Computed values

When Ga substituting for In (site 1 of 4) in In2SeS (P63mc) (1 in 24) is calculated with DD-RSH-CAM, the calculated largest energy gap near the Fermi level is 1.698 eV and the calculated HOMO-LUMO energy gap ΔE_HL is 1.698 eV.
We ran HSE06 hybrid DFT on Ga₅P₄Sb (Cm, #8) and found that its calculated largest energy gap near the Fermi level is 1.557 eV and its calculated HOMO-LUMO energy gap ΔE_HL is 1.557 eV.
When PdO₂F₂ (P1̄, #2) is calculated with r2SCAN+rVV10, the calculated largest energy gap near the Fermi level is 1.185 eV and the calculated HOMO-LUMO energy gap ΔE_HL is 1.185 eV.
In experiments on Ga2AlN3 (alloy, P63mc), the band gap is 4.09 eV (film, photoluminescence peak). When a neutral vacancy on the N sublattice (V_N) (site 4 of 6) in Ga₂AlN₃ (Pm, #6) (48-atom simulation cell) is calculated with HISS, the calculated largest energy gap near the Fermi level is 2.546 eV, the calculated HOMO-LUMO energy gap ΔE_HL is 0.962 eV, the total spin moment m_s of the cell is 1 μ_B and the maximum spin magnetic moment on a single atom is 0.105 μ_B.
When Fr4TiSe4 (I-42m) is calculated with M06-SX, the calculated largest energy gap near the Fermi level is 3.003 eV and the calculated HOMO-LUMO energy gap ΔE_HL is 3.003 eV.
We ran r2SCANh on a neutral vacancy on the O sublattice (V_O) (site 7 of 9) in K₃TaNb₂O₉ (Pm, #6) (30-atom simulation cell) (remark: doubtful: the moment doesn't fit the electron count, so bands are partly filled on this k-mesh) and found that its calculated largest energy gap near the Fermi level is 2.308 eV, its calculated HOMO-LUMO energy gap ΔE_HL is 0.000 eV, its total spin moment m_s of the cell is 1.5 μ_B and its maximum spin magnetic moment on a single atom is 0.312 μ_B.
We ran r2SCAN meta-GGA on a neutral As-on-Al antisite defect (As_Al) (site 5 of 5) in InAl₅As₅Sb (Pm, #6) (24-atom simulation cell) and found that its calculated largest energy gap near the Fermi level is 0.415 eV and its calculated HOMO-LUMO energy gap ΔE_HL is 0.415 eV.
When La-site Gd (Gd_La) in K₃LaF₆ (C2/m, #12) (substituted fraction x = 1/4) is calculated with HSE06 hybrid DFT, the calculated largest energy gap near the Fermi level is 7.916 eV, the calculated HOMO-LUMO energy gap ΔE_HL is 7.916 eV, the total spin moment m_s of the cell is 7 μ_B and the maximum spin magnetic moment on a single atom is 6.916 μ_B.
We ran HSE06+SOC on Cs2HfBrI5 (I4mm) and found that its calculated largest energy gap near the Fermi level is 2.701 eV and its calculated HOMO-LUMO energy gap ΔE_HL is 2.701 eV.
We ran HSE06 hybrid DFT on In6GaP7 (P1) and found that its calculated largest energy gap near the Fermi level is 1.514 eV and its calculated HOMO-LUMO energy gap ΔE_HL is 1.514 eV.
When undoped Sr2TiO4 (I4/mmm) is measured, the band gap is 3.52 eV (powder, 295 K, diffuse reflectance). We ran HSE06 hybrid DFT on Ti-site Mo (Mo_Ti) in Ruddlesden-Popper Sr₂TiO₄ (substituted fraction x = 1/5) and found that its calculated largest energy gap near the Fermi level is 1.894 eV, its calculated HOMO-LUMO energy gap ΔE_HL is 1.029 eV and its total spin moment m_s of the cell is 1.999 μ_B.
Measurements on undoped Pb7Bi4Se13 (C2/m) find an optical gap of 0.23 eV (at an unstated temperature, by diffuse reflectance). We ran AM05 on a neutral vacancy on the Se sublattice (V_Se) (site 7 of 7) in Pb₇Bi₄Se₁₃ (P1̄, #2) (48-atom simulation cell) and found that its calculated largest energy gap near the Fermi level is 0.205 eV and its calculated HOMO-LUMO energy gap ΔE_HL is 0.205 eV.
When a neutral vacancy on the P sublattice (V_P) (site 1 of 3) in Ga₈P₇As (R3, #146) (32-atom simulation cell) is calculated with HSE06 hybrid DFT, the calculated largest energy gap near the Fermi level is 0.456 eV and the calculated HOMO-LUMO energy gap ΔE_HL is 0.000 eV.
When GaAl5As3Sb3 (Pm) is calculated with r2SCAN+rVV10, the calculated largest energy gap near the Fermi level is 1.079 eV and the calculated HOMO-LUMO energy gap ΔE_HL is 1.079 eV.
Experiment gives undoped PbSe (Fm-3m) a band gap of 0.28 eV (300 K, direct). We ran TPSS on Pb-site Lu (Lu_Pb) in B1 PbSe (12.5% Lu substitution) and found that its calculated largest energy gap near the Fermi level is 0.680 eV and its calculated HOMO-LUMO energy gap ΔE_HL is 0.000 eV.
When Al₄PAsSb₂ (R3m, #160) is calculated with HSE06 hybrid DFT, the calculated largest energy gap near the Fermi level is 1.258 eV and the calculated HOMO-LUMO energy gap ΔE_HL is 1.258 eV.